Computed values

According to HSEsol, the (110) facet of fluorite-type barium dichloride (15.5 Å thick) has a calculated band-gap energy of 5.96 eV.
At the LDA level, the (110) surface of zircon-type ScAsO4 (I41/amd) (9.7 Å film) shows a calculated band-gap energy of 2.94 eV.
At the HSE06@PBE level, a nanosheet of Janus SSeSn (No. 156) (1-layer) shows a calculated band-gap energy of 1.59 eV. As measured, SSeSn (alloy, P-3m1) has a band gap of 1.59 eV (nanostructure, diffuse reflectance).
According to r²SCAN, the (11-20) surface of Pb2SSe (P3m1) (7.6 Å film) has a calculated band-gap energy of 1.76 eV. Measurements on bulk PbS0.5Se0.5 (alloy, Fm-3m) find a band gap of 0.33 eV (300 K).
At the PBEsol level, BaSrZrSnO6 (Pmmm) shows a calculated band-gap energy of 3.53 eV.
According to WC, a nanosheet of monoclinic ordered GeS₀.₅Se₀.₅ (No. 11) (1-layer) has a calculated band-gap energy of 1.20 eV. When bulk GeS0.5Se0.5 (alloy, Pnma) is measured, the band gap is 1.28 eV (optical absorption).
At the PBE0@PBE level, a nanosheet of monoclinic germanium monophosphide (No. 12) (1-layer) shows a calculated band-gap energy of 2.98 eV. In the lab, bulk GeP (C2/m) shows a band gap of 0.9 eV.
According to PBEsol, the (100) facet of tetragonal ordered Hf₀.₅Zr₀.₅C (No. 129) (8.2 Å thick) has a calculated band-gap energy of 0.00 eV.
At the HSE06@PBE level, trigonal ordered In₀.₅Ga₀.₅P (No. 156) shows a calculated band-gap energy of 1.21 eV. Experiment gives In0.5Ga0.5P (phase not stated) a band gap of 1.83 eV (p-type).
At the PBE0@PBE level, spinel cadmium aluminum oxide (No. 227) shows a calculated band-gap energy of 5.13 eV.
According to PBEsol, the (10-11) surface of ilmenite CdTiO3 (R-3) (8.7 Å film) has a calculated band-gap energy of 2.64 eV. Experiment gives CdTiO3 (R-3) a band gap of 4.03 eV (film, 174.85 nm, UV-Vis transmission).
According to PBE, a thin (001)-oriented layer of titanium(IV) carbide (t ≈ 13 Å, outermost Ti atoms replaced with Nb) has a calculated band-gap energy of 0.00 eV.
At the PBE level, the (10-11) surface of ZrCo6Ge6 (P6/mmm) (11.5 Å film) shows a calculated band-gap energy of 0.00 eV.
According to LDA, rock-salt SnSe (Fm-3m) has a calculated band-gap energy of 0.00 eV. When SnSe (orthorhombic layered (GeS type), Pnma) is measured, the band gap is 0.8 eV (single crystal, 300 K, optical reflectance).
According to AM05, the (100) facet of monoclinic niobium diarsenide (No. 12) (16.3 Å thick) has a calculated band-gap energy of 0.00 eV. When bulk NbAs2 (C2/m) is measured, the band gap is 0 eV (a metal, no gap).
According to HSEsol, a thin (110)-oriented layer of indium monoarsenide (t ≈ 9 Å, outermost As atoms replaced with Sb) has a calculated band-gap energy of 1.24 eV.
According to PBEsol, the (11-20) surface of HfNbCN (R3m) (7.9 Å film) has a calculated band-gap energy of 0.00 eV.
At the r²SCAN level, triclinic As₂GaIn₅P₄ (No. 1) shows a calculated band-gap energy of 0.91 eV.
According to HSE06, monoclinic BiNbS₂Se₂ (No. 6) has a calculated band-gap energy of 0.53 eV.
According to PBE0+D3(BJ)-ATM, Mg4ZrGeO8 (I-4) has a calculated band-gap energy of 5.64 eV.
According to HSE06@PBE, the (100) facet of tetragonal AlInSe₄Tl₂ (No. 121) (12.0 Å thick) has a calculated band-gap energy of 1.42 eV.
According to revPBE+D3(BJ), monoclinic AlAsIn₂P₂ (No. 8) has a calculated band-gap energy of 1.04 eV.
According to HSE06@PBE, monoclinic indium(II) selenide has a calculated band-gap energy of 1.11 eV. Measurements on InSe (R3m) find a band gap of 1.22 eV (modulated reflectance at room temperature).
At the PBE level, the (010) facet of orthorhombic GeNiPtSi (No. 31) (10.8 Å thick) shows a calculated band-gap energy of 0.00 eV.